[PBE0] SnZrBa2O6 in Fm-3m, at the lattice parameters of Ba2TiSnO6: computed minimum direct band gap = 7.079 eV [experimental value: unstrained BaZr0.5Sn0.5O3 (alloy, Pm-3m): band gap 4.2 eV (UV-vis diffuse reflectance at room temperature)]